formula; symmetry; system; measured; theory; remark; result
trigonal Zn3SSeTe; P3m1, #156; -; -; PET-OMat-S (machine-learned potential); -; volume 24 Å³/atom
orthorhombic CdHg4S5; F222, #22; -; -; hybrid DFT (HSE06); -; calculated band gap 0.6 eV
TiMnO3-II; -; neutral Mn antisite on the Ti site (MnTi), supercell of 40 atoms; -; DFT (PBEsol); -; "mean outward shift of the defect site's first shell of neighbours 0.070 Å; largest shift of a host atom 0.131 Å"
BaSi; Cmcm; (100) surface, 12.3 Å film; -; BLYP; doubtful: it includes the strain energy of another functional's geometry; surface energy 0.8 J/m2
(001) monoclinic AlPO4 surface; P21, #4; 9.0 Å slab; -; HSE06@PBE; -; electron affinity 3.6 eV
(001) orthorhombic InI surface; Cmcm, #63; 11.7 Å slab; -; revTPSS; -; calculated smallest direct gap 1.843 eV
trigonal ZrSeTe; P3m1, #156; free-standing 2D crystal, 2-layer; -; PBE+D3(BJ); -; "mean distance to the nearest neighbour 2.753 Å; height between the outermost atoms 9.788 Å; mean spacing of the layers 6.364 Å"
monoclinic MoTe2; -; free-standing 2D crystal, 1 monolayer; MoTe2 (1T' (monoclinic), P21/m): work function 4.5 eV (film, UPS); PBE+D3(BJ); -; work function 4.4 eV
Sn3GeTe2S2Se4; -; free-standing 2D crystal; -; DFT (PBEsol); -; "mean distance to the nearest neighbour 2.610 Å; height between the outermost atoms 3.526 Å; lattice constant a 7.410 Å; lattice constant b 13.16 Å; mean distance from S to its 3 nearest neighbours 2.552 Å; mean distance from Te to its 3 nearest neighbours 2.900 Å"
trigonal GeSi4C; P3m1, #156; Bi on the Ge site (BiGe), 1 in every 4 substituted; -; SCAN; -; density of states within about 0.4 eV of the Fermi level 0.158 states/eV per atom
(110) theta-Al2O3 surface; -; 8.5 Å slab; Al2O3 (phase not stated): mean surface energy 0.905 J/m² (face); DFT (PBEsol); -; surface energy 2.0 J/m2
(110) zinc-blende AlP surface; F-43m, #216; 3.9 Å slab; -; DFT (PBE); -; electron affinity 3.7 eV
monoclinic Nb2SeS3Br4; Cm, #8; free-standing 2D crystal, 2-layer; -; r2SCAN+D3(BJ); -; mean electron mass 0.96 m_e
(100) tetragonal Na3VO4 surface; I-42m, #121; 5.0 Å slab; -; PET-OMat-S+D3(BJ) (machine-learned potential); -; surface energy 0.9 J/m2
NaCrN2; I-42d; -; -; WC; -; "density of states within about 0.4 eV of the Fermi level 0.358 states/eV per atom; spin polarisation near the Fermi level 46.84 %; largest spin moment on one atom 1.041 μB"
(110) zinc-blende CdS surface; -; 4.1 Å slab; -; WC; -; surface energy 0.4 J/m2
(001) orthorhombic MnP surface; Pnma, #62; 5.8 Å slab; -; DFT-LDA; -; surface energy 2.6 J/m2
SnSi; F-43m; -; -; DFT (PBE); doubtful: it includes the strain energy of another functional's geometry; energy of mixing from Si and Sn in the Fd-3m structure 144.0 meV/atom
Hf2ZrSeS5; -; free-standing 2D crystal; -; SevenNet-l3i5 (machine-learned potential); -; mean in-plane Young's modulus of the sheet 62.66 N/m
NiGe; -; (001) slab, ≈12 Å thick, Ge → Si substitution at the outermost Ge sites; -; DFT (PBEsol); -; density of states within about 0.2 eV of the Fermi level 0.426 states/eV per atom
monoclinic TiSnGe4O12; C2, #5; -; -; rigid-ion Morse (force field); -; bulk modulus 112 GPa
Zr2InC MAX phase; -; -; -; DFT (PBEsol); -; density of states within about 0.2 eV of the Fermi level 0.281 states/eV per atom
SnTe2; Pa-3; (001) surface, 11.2 Å film; -; DFT (r2SCAN); doubtful; work function 4.1 eV
AuInSn2; -; (110) slab, around 7 Å in thickness, indices relative to the ordered structure's axes, outermost In exchanged for Cu; -; DFT (PBEsol); -; work function 4.4 eV
(010) monoclinic MgCd2ZnS4 surface; Cm, #8; 6.0 Å slab; -; PET-OMAD-S+D3(BJ) (machine-learned potential); -; surface energy 0.7 J/m2
cubic MoIr3; Pm-3m, #221; -; MoIr3 (P63/mmc): volume 14.29 Å³/atom (diffraction); DFT (PBEsol); -; volume 14 Å³/atom
rhombohedral Sb2Te3; R-3m; sheet, 2 layers; -; PBE+D3(BJ); -; calculated smallest direct gap 0.418 eV
(100) tetragonal NaZnSb surface; P4/nmm, #129; 8.8 Å slab; -; DFT (PBEsol); -; "mean distance to the nearest neighbour 2.811 Å; distance between the film's outermost nuclei 6.784 Å; shortest distance between two atoms 2.597 Å"
(10-10) wurtzite AlN surface; P63mc, #186; 10.9 Å slab; AlN (P63mc): electron affinity 1.9 eV; DFT (PBE); -; electron affinity 3.0 eV
β-brass (CuZn); -; (110)-oriented surface, 6.3 Å slab; -; DFT-LDA; -; work function 4.9 eV
orthorhombic BeBr2; Ibam, #72; Se on the Br site (SeBr), 1 in every 20 substituted; -; optB88-vdW; -; "net spin moment of the cell 1 μB; largest spin moment on one atom 0.478 μB"
(001) gamma-TiCu surface; -; 11.7 Å slab; -; DFT-LDA; -; density of states within about 0.2 eV of the Fermi level 1.061 states/eV per atom